{"compound": "CdZnO2", "space_group": "P3m1", "system": "(11-20) surface plane, 6.9 Å slab", "method": "PBE+D3(BJ)", "valence band maximum below the vacuum level [eV]": 5.85}
{"compound": "Ga3AsSb2", "space_group": "P3m1", "system": "(11-20) surface, 4.3 Å film", "method": "r2SCAN+D4", "computed Eg^dir [eV]": 1.638}
{"compound": "Cd2SnSe3", "space_group": "P-3m1", "method": "r2SCAN+SOC", "remark": "doubtful", "average DOS within approximately ±0.4 eV of the Fermi level [states/eV per atom]": 0.065}
{"compound": "TiVI6", "space_group": "P-31m", "system": "neutral I vacancy, 24-atom cell", "method": "PBE+D3(BJ)", "mean outward NN displacement Δr around the defect [Å]": 0.359, "largest host-atom relaxation distance [Å]": 0.490}
{"compound": "Na3LiBr2Cl2", "space_group": "Cmm2", "method": "HSE06@PBE", "computed band-gap energy [eV]": 5.39}
{"compound": "Sr3Ga3Si2TaO14", "space_group": "P321", "method": "PBEsol", "unit-cell parameter a [Å]": 8.283, "unit-cell parameter c [Å]": 5.067, "lab value": "a = 8.293, c = 5.078 Å (diffraction)"}
{"compound": "Bi2Sb2SeS3Te2", "system": "two-dimensional crystal", "method": "WC", "remark": "doubtful: it includes the strain energy of another functional's geometry", "mixing enthalpy ΔH_mix with respect to BiSbSe2Te and BiSbS2Te in the same 2D structure [meV atom⁻¹]": -0.207}
{"compound": "CsAsF6", "space_group": "R-3", "system": "(11-20) surface, 3.7 Å film", "method": "PBEsol", "conduction band minimum below the vacuum level [eV]": 3.87}
{"compound": "In4SbP3", "space_group": "P-43m", "method": "PBEsol+D3(BJ)-ATM", "atomic volume [Å³/atom]": 26.8}
{"compound": "LuTaO4", "space_group": "P2/c", "system": "(001) surface plane, 7.9 Å slab", "method": "PBE", "valence band maximum below the vacuum level [eV]": 6.31}
{"compound": "Mn3TiNb2P6", "space_group": "P-31m", "method": "SevenNet-0 (machine-learned potential)", "atomic volume [Å³/atom]": 14.8}
{"compound": "In2Al2SbPAs2", "space_group": "Pm", "system": "Mg_In (next to 1 As, 1 P and 2 Sb), Mg doping level: 12.5%", "method": "LDA", "remark": "doubtful", "total magnetization of the cell [Bohr magnetons]": 0.000, "maximum atom-resolved spin moment [Bohr magnetons]": 0.000}
{"compound": "Hf3ZrO8", "space_group": "Pmm2", "system": "neutral O vacancy (site 3 of 6), 24-atom cell", "method": "PBEsol", "largest host-atom relaxation distance [Å]": 0.189}
{"compound": "SnSi4C5", "space_group": "P3m1", "system": "Ge_Sn, 1 in every 4 substituted", "method": "r²SCAN", "unit-cell parameter a [Å]": 3.159, "unit-cell parameter c [Å]": 12.98, "mean dopant-site bond length (CN = 4) [Å]": 1.950, "relative change in volume per atom [%]": -1.751}
{"compound": "W3Re", "space_group": "Pm-3n", "method": "PBEsol", "atomic volume [Å³/atom]": 15.6}
{"compound": "Mg4PBr5", "space_group": "P-62m", "system": "(10-10) surface plane, 6.8 Å slab", "method": "r2SCAN+rVV10", "remark": "doubtful: it includes the strain energy of another functional's geometry", "surface formation energy [J m-2]": 0.21}
{"compound": "cubic BN", "system": "(110) surface plane, 9.0 Å slab", "method": "revTPSS", "remark": "doubtful: it includes the strain energy of another functional's geometry", "surface formation energy [J m-2]": 2.90}
{"compound": "Ca2Pd3Ge", "space_group": "R-3m", "system": "neutral Ge vacancy, 24-atom cell, from the pure elements", "method": "optB86b-vdW", "remark": "doubtful: it includes the strain energy of another functional's geometry", "E_form [eV]": 2.63}
{"compound": "TaNbN2", "space_group": "P-6m2", "system": "W_Nb (site 1 of 2), 1 in every 12 substituted", "method": "LDA", "computed highest occupied to lowest unoccupied eigenvalue gap [eV]": 0.000}
{"compound": "K2BrCl", "space_group": "P4/mmm", "method": "r²SCAN", "static k value": 5.1}
{"compound": "CuHg3S4", "space_group": "Pmm2", "method": "r²SCAN", "average DOS within approximately ±0.4 eV of the Fermi level [states/eV per atom]": 0.371}
{"compound": "hexagonal CsMgCl3", "method": "PBE", "computed Eg^dir [eV]": 5.125, "lab value": "band gap 8.5 eV"}
{"compound": "Al5P4As", "space_group": "I-4", "method": "revPBE", "harmonic average of the effective mass of holes over crystal directions [mₑ]": 0.334}
{"compound": "Ta6AlSiC4", "space_group": "P-6m2", "system": "V_Ta^0 (site 2 of 3), 48-atom cell, μi = μi(pure element)", "method": "MACE-MPA-0 (machine-learned potential)", "E_form [eV]": 3.62}
{"compound": "Zr2In3Al3", "space_group": "P-4m2", "system": "V_Al^0 (next to 4 Al, 4 In and 4 Zr), 32-atom cell, μi = μi(pure element)", "method": "PBE", "E_form [eV]": 0.22}
{"compound": "AgO", "space_group": "P42/mmc", "system": "(101) surface plane, 8.3 Å slab", "method": "r2SCAN+D3(BJ)", "remark": "doubtful: it includes the strain energy of another functional's geometry", "surface formation energy [J m-2]": 0.76}
{"compound": "GaAl2P3", "space_group": "Cm", "system": "Zn substituting for Ga (site 2 of 2), 25% Zn", "method": "PBE", "unit-cell parameter a [Å]": 20.16, "b-axis length [Å]": 3.872, "unit-cell parameter c [Å]": 6.407, "mean dopant-site bond length (CN = 4) [Å]": 2.379, "relative change in volume per atom [%]": -0.249}
{"compound": "HgAl2Se4", "space_group": "C2", "system": "Sn substituting for Al (site 2 of 2), under +3% of biaxial strain in the (110) plane, 10% Sn", "method": "PBEsol", "unit-cell parameter a [Å]": 8.037, "b-axis length [Å]": 11.11, "unit-cell parameter c [Å]": 5.794, "mean dopant-site bond length (CN = 4) [Å]": 2.706, "relative change in volume per atom [%]": 0.850}
{"compound": "In2GaAl3N6", "space_group": "Cm", "system": "Ga_Al^0 (site 3 of 3), 36-atom cell, μi = μi(pure element)", "method": "PBE", "E_form [eV]": 1.80}
{"compound": "CuSnO2", "space_group": "P4mm", "method": "LDA", "remark": "doubtful", "average DOS within approximately ±0.4 eV of the Fermi level [states/eV per atom]": 0.448}
{"compound": "β-Co", "system": "(111) surface plane, 16.1 Å slab", "method": "WC", "electronic density of states at the Fermi level N(EF) [states/eV per atom]": 0.941, "spin polarization around the Fermi energy [%]": -65.91, "maximum atom-resolved spin moment [Bohr magnetons]": 1.751}
{"compound": "Sc2AlN3", "space_group": "P-3m1", "system": "(10-10) surface plane, 8.1 Å slab", "method": "PW91", "valence band maximum below the vacuum level [eV]": 3.95}